Calculated properties

tetragonal Ga2AlAs3 (space group I-4m2, tetragonal), +1% uniaxial strain along [110]; PBE; energy relative to the unstrained cell: 0.518 meV/atom; uniaxial stress, positive in tension: 0.753 GPa
ZnCd3O4 (space group P-43m), +1% biaxial strain in the (001) plane; r²SCAN+rVV10; volume: 14.9 Å³ per atom
CsCl-type CsI (space group Pm-3m, cubic), -3.6% biaxial strain in the (110) plane, other dimensions held; PBE (remark: without LO-TO splitting); highest zone-center phonon frequency: 66 cm⁻¹ [observed: unstrained CsI (Pm-3m): highest zone-centre phonon 63.71 cm⁻¹ (measured phonon dispersion)]
spinel MgRh2O4 (space group Fd-3m); r2SCAN; formation energy: -1.54 eV per atom
orthorhombic TaMoN2 (space group Pmm2, orthorhombic); PBE; density: 11.96 g/cm³; mean distance to the nearest neighbour: 2.204 Å; lattice constant a: 2.874 Å; lattice constant b: 2.916 Å; lattice constant c: 5.051 Å; mean distance from the Mo site to its 6 nearest neighbours: 2.222 Å
rhombohedral ordered In1.5Ga0.5S3 (space group R3, rhombohedral), +1.5% biaxial strain in the (0001) plane; HSEsol; theoretical band gap: 1.08 eV
trigonal GaAl2Sb3 (space group P3m1, trigonal); LDA; mean electron effective mass: 0.06 electron masses
Ge5C3 (space group Pm), at 3 GPa; r2SCAN; lattice constant a: 5.032 Å; lattice constant b: 2.769 Å; lattice constant c: 8.500 Å; density: 6.130 g/cm³; mean distance to the nearest neighbour: 1.929 Å; mean distance from the Ge site to its first shell of neighbours: 2.459 Å